Simulation summary

DFT-HSE06 gives Rb3Na6SbAs2O12 (space group I222, no. 23) a calculated minimum vertical band gap of 4.851 eV.
DFT-HSE06 predicts that TiW3S6Se2 (space group R-3m, no. 166) (remark: doubtful: it includes the strain energy of another functional's geometry) has an E_f of -0.58 eV per atom.
WC predicts that perovskite YRuO3 (remark: doubtful: it includes the strain energy of another functional's geometry) has an E_f of -2.37 eV per atom.
PBEsol+DMFT gives CaMgCo4 (space group F-43m, no. 216) (ε_[001] = +1.5%, uniaxial) a max. long-lived d moment (PM state) of 0.702 Bohr magnetons, a maximum instantaneous local moment of a d shell of 1.520 Bohr magnetons and a m*/m_band of 2.414.
DFT-r2SCAN gives Ta2MoCrN4 (space group P-6m2, no. 187) a cell length a of 2.843 angstrom, a c of 11.30 angstrom, a mass density of 11.87 g cm⁻³ and an average nearest-neighbor distance of 2.133 angstrom.
DSH predicts that LiCoO2 (space group P63/mmc, no. 194) has a calculated minimum vertical band gap of 5.694 eV.
DFT-PBEsol predicts that Sr3SnSe (space group Pm-3m, no. 221) has a calculated band-gap energy of 0.00 eV.
M06-SX gives LiZrRhSn (space group F-43m, no. 216) (remark: doubtful) a hole eff. mass (directional harmonic avg.) of 0.586 m0.
DFT-HSE06 gives Rh5Co7 (space group P3m1, no. 156) (remark: doubtful: it includes the strain energy of another functional's geometry) an E_f of -0.08 eV per atom.
HSE06+D3 gives C34H16 (space group P21/c, no. 14) (under biaxial strain of -0.75% in the (001) plane) a V/N of 9.3 Å³ per atom. Experimentally, unstrained C34H16 (P21/c) has a volume of 9.23 Å³/atom (100 K, diffraction).
DFT-r2SCAN predicts that BaSrHf2O6 (space group P4/mmm, no. 123) has a V/N of 14.1 Å³ per atom.
DFT-r2SCAN gives TaMoNi12Ga2 (space group I4/mmm) a D(E) averaged from about 0.4 eV below to about 0.4 eV above EF of 0.564 states/eV per atom.